{"compound": "CaCuAlSb2", "space_group": "P3m1", "system": "(11-20) surface, 6.6 Å film", "method": "PBE", "remark": "doubtful: the gap is so narrow that the bands may be crossed or inverted", "calculated E_g^dir [eV]": 0.507}
{"compound": "InGaS3 (10-10) surface", "space_group": "R32", "system": "3.7 Å thick layer", "method": "PBE+D4", "calculated E_g^dir [eV]": 1.735, "lab value": "bulk InGaS3 (P61): band gap = 2.73 eV (imaging spectroscopic ellipsometry)"}